Simulation summary

Ho2VO4(PO4) (space group I-4m2)
functional: DFT (r2SCAN)
V/N: 12.5 Å^3/atom

ThCu6Si2 (space group P4/mmm)
functional: DFT (r2SCAN)
computed VBM–CBM gap: 0.00 eV

V3Si2O8 (space group Pc)
functional: r²SCAN+U
largest atom-resolved magnetic moment: 1.94 μ_B
spontaneous magnetization: 0.00 T
energy change from FM to the most stable non-FM ordering: -93 meV per magnetic atom

Mn2FeGaN (space group C2/m)
functional: DFT (r2SCAN)
largest atom-resolved magnetic moment: 2.93 μ_B
spontaneous magnetization: 0.00 T
magnitude of the spin polarisation P at the Fermi energy: 0.00 %
energy change from FM to the most stable non-FM ordering: -111 meV per magnetic atom

SrCa7V8O16 (space group C2)
functional: DFT (r2SCAN)
shear modulus G: 95 GPa
elastic modulus: 235 GPa

CaRu2Al2B (space group P4/mmm)
functional: DFT (r2SCAN)
shear modulus G: 84 GPa
elastic modulus: 208 GPa

Bi25FeO39 (space group P1)
functional: r²SCAN+U
volumetric mass density: 9.12 g/cc
decomposition energy (negative if stable): 5 meV atom⁻¹

BaBe(PO4)F (space group Cc)
functional: G0W0 from r²SCAN
quasi-particle gap from single-shot GW: 9.78 eV

MnTaO4 (space group P-1)
functional: r²SCAN+U
V/N: 11.1 Å^3/atom

BaAg2F4 (space group I41/a)
functional: hybrid DFT (HSE06)
computed VBM–CBM gap: 3.40 eV

Cu8Ga7SbO16 (space group P1)
functional: DD-r²SCANH with spin-orbit coupling
computed VBM–CBM gap: 2.01 eV

PbBi2Te4 (space group R-3m)
functional: HSE06+D3
computed minimum direct band gap: 0.77 eV
computed band gap with SOC: 0.18 eV
volumetric mass density: 8.29 g/cc
decomposition energy (negative if stable): 2 meV atom⁻¹
experimental value: band gap = 0.23 eV (an indirect gap, at 17 K, by angle-resolved photoemission, on a single crystal), density = 7.92 g/cm³ (trigonal)

BaAg2Ge2 (space group I4/mmm)
functional: r²SCAN+rVV10
crystal elongation from the Wulff construction: 1
ECS flatness: 1.02
percentage of total facet area from the dominant form in the equilibrium morphology: 39 %
area-averaged γ of the equilibrium crystal shape (ECS): 0.91 J/m^2
5 nm particle formation energy: -0.212 eV per atom
sphericity of the Wulff shape: 0.95

Tl2Zr3Se6 (space group C2/m)
functional: DFT (r2SCAN)
ΔH_f: -1.31 eV per atom

BaAuZn2Ge (space group I4mm)
functional: DFT (r2SCAN)
ΔH_f: -0.51 eV per atom

CaCu2O2 (space group I4_1/amd)
functional: hybrid DFT (HSE06)
computed VBM–CBM gap: 2.75 eV